According to Stillinger-Weber (force field), ordered ZnS0.25Te0.75 (space group P3m1) has a cell volume per atom of 26.1 A^3/atom.
At the SevenNet-0 (machine-learned potential) level, Sc4HfTaCo6 (space group I4/mmm) shows a cell volume per atom of 15.2 A^3/atom.
According to PET-MAD-S 1.6 (machine-learned potential), L12 PtCu3 (+2% biaxial strain in the (110) plane) has a cell volume per atom of 12.8 A^3/atom.
According to DFT-r2SCAN, IrCo5Ni (space group I4mm) has a cell volume per atom of 11.4 A^3/atom.
According to DFT-r2SCAN, GeHfO3 (space group Pm-3m) has a cell volume per atom of 13.6 A^3/atom.
According to DFT-PBEsol, CsRb2CdF5 (space group Immm) has a cell volume per atom of 20.7 A^3/atom.
According to DFT-r2SCAN, PdNi7Si8 (space group Cm) (-1% biaxial strain in the (010) plane) has a cell volume per atom of 12.2 A^3/atom.
At the DFT-PBEsol level, BaCa4Te3Se2 (space group Cm) (+1.2% biaxial strain in the (010) plane) shows a cell volume per atom of 31.2 A^3/atom.
According to DFT-r2SCAN, In5GaN2As4 (space group Cm) (-2% biaxial strain in the (010) plane) has a cell volume per atom of 22.4 A^3/atom.
Experimentally, Cu2HgSnSe4 (I-42m) has a volume of 24.25 Å³/atom (diffraction). According to PET-MAD-S 1.6 (machine-learned potential), Cu2HgSnSe4 (space group I-4) has a cell volume per atom of 24.8 A^3/atom.
According to MACE-MPA-0 (machine-learned potential), RuAg2Cu3 (space group P3m1) (-1.2% biaxial strain in the (0001) plane) has a cell volume per atom of 14.2 A^3/atom.
According to r²SCAN+D3(BJ), SnPt3S3Se5 (space group Pm) (+2% biaxial strain in the (001) plane) has a cell volume per atom of 21.7 A^3/atom.
According to PET-MAD-S 1.6 (machine-learned potential), LiVTe2 (space group P63/mmc) has a cell volume per atom of 21.5 A^3/atom.
According to DFT-PBEsol, Hf2N2O (space group C2/m) (+2% biaxial strain in the (001) plane) has a cell volume per atom of 11.9 A^3/atom.
According to DFT-PBEsol, V2AuAl (space group I4/mmm) has a cell volume per atom of 14.1 A^3/atom.
According to DFT-PBEsol, K2NaYCl6 (space group R-3) (-1.5% biaxial strain in the (0001) plane) has a cell volume per atom of 27.9 A^3/atom.
According to DFT-PBEsol, FeRhNi4 (space group Amm2) (+1% biaxial strain in the (001) plane) has a cell volume per atom of 11.3 A^3/atom.
At the DFT-r2SCAN level, ZnTi2O4 (space group Fd-3m) (+1% biaxial strain in the (111) plane) shows a cell volume per atom of 10.9 A^3/atom.
In the lab, CO2 (Pa-3) at ambient pressure shows a volume of 14.82 Å³/atom (150 K, diffraction). At the PET-MAD-S 1.6+D3(BJ) (machine-learned potential) level, carbon dioxide (CO2) (space group P42/mnm) (at 2 GPa) shows a cell volume per atom of 12.3 A^3/atom.
At the DFT-PBEsol level, Fe2NiB (space group I-4) (+4.5% uniaxial strain along [100]) shows a cell volume per atom of 9.2 A^3/atom.
According to DFT-PBEsol, ZrPd6Ga (space group Amm2) (+0.5% biaxial strain in the (001) plane) has a cell volume per atom of 15.1 A^3/atom.
At the DFT-r2SCAN level, SrNiPdSi (space group R3m) shows a cell volume per atom of 19.8 A^3/atom.
According to PBEsol+D3(BJ), carbon ditelluride (CTe2) (space group Pbcn) (+2.4% biaxial strain in the (001) plane) (remark: doubtful: it relaxed to a cell whose proportions differ from the given one's by over 8%) has a cell volume per atom of 26.2 A^3/atom.
At the SevenNet-l3i5 (machine-learned potential) level, Ti2TaNbNi2Si10 (space group I4/mmm) shows a cell volume per atom of 14.6 A^3/atom.
According to SevenNet-l3i5 (machine-learned potential), Mn3Mg3Se2Te4 (space group Cm) has a cell volume per atom of 30.8 A^3/atom.
At the DFT-PBEsol level, TiMnFePt (space group F-43m) shows a cell volume per atom of 13.4 A^3/atom.
At the r²SCAN0 level, TiPtPb (space group F-43m) shows a cell volume per atom of 20.3 A^3/atom.
At the SevenNet-l3i5 (machine-learned potential) level, Zr4O2SbS (space group P-6m2) (remark: doubtful: it relaxed to a cell whose proportions differ from the given one's by over 8%) shows a cell volume per atom of 16.2 A^3/atom.
At the PET-OMat-S (machine-learned potential) level, Fe2Ni3Pd4 (space group C2/m) shows a cell volume per atom of 13.2 A^3/atom.
According to EAM (force field), Ag2Cu4Al (space group R3m) has a cell volume per atom of 14.4 A^3/atom.
According to DFT-PBEsol, V7Ir (space group Im-3m) has a cell volume per atom of 13.0 A^3/atom.
According to vdW-DF-cx, CdZn3S2Te2 (space group R3m) has a cell volume per atom of 24.7 A^3/atom.